First-principles data

r2SCAN predicts that monoclinic NaTaS$_3$ [No. 12] has a density of 4.36 g/cm³, an energy above competing phases of 14 meV/atom and a cohesive energy of 4.78 eV/atom.

HSE06 predicts that orthorhombic RbNa$_2$P [No. 59] has a computed band gap of 0.84 eV.

r2SCAN gives monoclinic Sc$_3$Zr$_{15}$In$_2$ [No. 6] a net magnetic moment of 0.07 μB/atom.

r2SCAN gives triclinic K$_8$Cu$_3$O$_8$ [No. 2] a largest atomic moment of 0.55 μB, a magnetisation of 0.00 T and a lead of parallel spins over the best other order of 0.0 meV per magnetic atom.

r2SCAN predicts that orthorhombic KNbSe$_3$ [No. 36] has a formation energy of -1.10 eV/atom.

r2SCAN predicts that rhombohedral BaMnS$_6$ [No. 148] has a net magnetic moment of 0.00 μB/atom.

r2SCAN predicts that rhombohedral lanthanum gadolinium oxide (LaGdO$_3$) [No. 161] has a net magnetic moment of 0.00 μB/atom.

HSE06 gives monoclinic ScUO$_4$ [No. 14] a computed least direct gap of 3.59 eV.

r2SCAN predicts that tetragonal CsFeBr$_2$F [No. 139] has a net magnetic moment of 0.00 μB/atom.

r²SCAN+rVV10 predicts that orthorhombic Li$_2$ZnSiS$_4$ [No. 31] has a net magnetic moment of 0.00 μB/atom.

r²SCAN+U gives cubic Cs$_2$RbCoF$_6$ [No. 225] a density of 4.50 g/cm³ and an energy above competing phases of -28 meV/atom.

r2SCAN predicts that hexagonal EuNbB$_4$ [No. 191] has a density of 7.41 g/cm³, an energy above competing phases of 12 meV/atom, a cohesive energy of 6.17 eV/atom and a states at Fermi level of 0.40 per eV per atom.

r²SCAN+rVV10 predicts that RbNa3Pt2C4 [C2] has a volume of 20.9 Å³/atom.

r2SCAN gives tetragonal LiPb$_2$NbO$_5$ [No. 99] a volume of 15.5 Å³/atom.

HSE06 gives orthorhombic ordered Ga$_{0.5}$Al$_{0.5}$N [No. 33] a net magnetic moment of 0.00 μB/atom.

r²SCAN+rVV10 gives Sr2MnI2F4 [I4/mmm] a density of 4.48 g/cm³, an energy above competing phases of 159 meV/atom and a cohesive energy of 4.50 eV/atom.

r²SCAN+U gives rhombohedral ferric bromide (FeBr$_3$) [No. 148] a formation energy of -0.66 eV/atom. When it is measured, the formation enthalpy is -268.2 kJ/mol (298 K).

r²SCAN+rVV10 predicts that orthorhombic Cs$_5$Nb$_2$S$_4$Br$_9$ [No. 71] has a volume of 33.6 Å³/atom.

r2SCAN predicts that Pa2Ru3Os3B4 [P6/mmm] (remark: the magnetic order is undecided) has a largest atomic moment of 0.41 μB, a magnetisation of 0.08 T, a size of the spin polarisation at Fermi level of 24 % and a lead of parallel spins over the best other order of 1 meV per magnetic atom.

r²SCAN+U gives triclinic NiFe$_4$Ti$_3$O$_{12}$ [No. 1] a computed band gap of 0.88 eV.

r²SCAN+rVV10 gives monoclinic CsAs$_4$O$_6$F [No. 12] a formation energy of -1.56 eV/atom.

HSEsol gives trigonal Ra$_2$SnBr$_3$Cl$_3$ [No. 157] a computed least direct gap of 4.74 eV, a computed band gap with spin-orbit coupling of 4.29 eV, a density of 5.49 g/cm³ and an energy above competing phases of 26 meV/atom.

r²SCAN+U+rVV10 gives Mo<sub>2</sub>VGaO<sub>6</sub> [#146] a volume of 10.9 Å³/atom.

HSE06 gives marcasite-type ruthenium diantimonide [No. 58] a computed least direct gap of 0.90 eV. Measurements on it find a smallest direct gap of 0.79 eV (orthorhombic marcasite-type, single crystal, along c, infrared reflectivity).